Zn3Hg4Se2Te5 in R3m (+1.6% biaxial strain in the (11-20) plane) was studied in HSE06, where its volume equals 31 Å³ per atom.

Within r2SCAN, HfTiRuPtSb2 in Cc is found to have a volume of 20 Å³ per atom.

SrH4O2Cl2 in C2/m was studied in PBEsol (remark: doubtful), where its volume equals 17 Å³ per atom. In the lab, SrH4O2Cl2 (C2/c) shows a volume of 13.23 Å³/atom (2 K, diffraction).

Within r²SCAN+D3(BJ), AuPt6Sb in Fm-3m is found to have a volume of 16 Å³ per atom.